DFT results

A neutral selenium antisite on the sulfur site (Se_S) in a sheet of B6C3SeS2 (36-site supercell) was studied in vdW-DF2 (remark: doubtful), where its EA equals 3.39 eV. Within DFT (LDA), the (001) surface of AgCuF4 (P21/c) (11.4 Å film) is found to have an EA of 7.43 eV. Within HSE06@PBE, the (11-20) surface plane of InGaAlAs3 (No. 156) (8.2 Å slab) is found to have an EA of 3.76 eV. A two-dimensional structure of BN (No. 42) (3-layer) was studied in DFT (LDA), where its EA equals 2.32 eV. In experiments on BN (cubic, F-43m), the electron affinity is -0.3 eV. Within PBE+D3(BJ), a two-dimensional structure of MgZnI4 (No. 10) (1-layer-thick film) is found to have an EA of 4.13 eV. Within PBE+D3(BJ), a two-dimensional structure of CdCl2-type NiI2 (4-layer) (remark: not the ground state) is found to have an EA of 5.02 eV. Within HSE06@PBE, the (110) surface plane of cubic ZnS (7.7 Å slab) is found to have an EA of 3.41 eV. In the lab, it shows an electron affinity of 3.8 eV ((110) face, photoemission ionisation energy minus band gap). A two-dimensional structure of Ge2PBr (No. 31) (2-layer) was studied in rSCAN, where its EA equals 4.38 eV. Within DFT (PBEsol), the (110) surface plane of rock-salt MgS (20.1 Å slab) is found to have an EA of 3.31 eV. A two-dimensional structure of alpha-GeSe (1-layer-thick film) was studied in DFT (PBE), where its EA equals 3.35 eV. In the lab, GeSe (Pnma) shows an electron affinity of 4.27 eV (ionisation energy less the band gap). Within DFT (r2SCAN), the (11-20) surface of wurtzite InN (P63mc) (3.6 Å film) is found to have an EA of 4.29 eV. When InN (P63mc) is measured, the electron affinity is 5.8 eV (approximate value). Within r2SCAN+rVV10, a sheet of HfZrN2Cl2 (R3m) (1 layer) is found to have an EA of 4.56 eV. Within HSE06@PBE, the (11-20) surface of h-MgO (P63/mmc) (8.7 Å film) is found to have an EA of 1.96 eV. In experiments on MgO (Fm-3m), the electron affinity is 0.85 eV. Within PW91, a thin film exposing the (110) face of Cs2PtBr6 (~8 Å thick, indexed on the ordered crystal's axes) is found to have an EA of 4.75 eV. The (11-20) surface plane of ScAlO3 (No. 161) (7.7 Å slab) was studied in DFT (PBE), where its EA equals 2.87 eV. The (11-20) surface of ScGaAlN3 (P3m1) (9.7 Å film) was studied in DFT (PBEsol), where its EA equals 2.65 eV.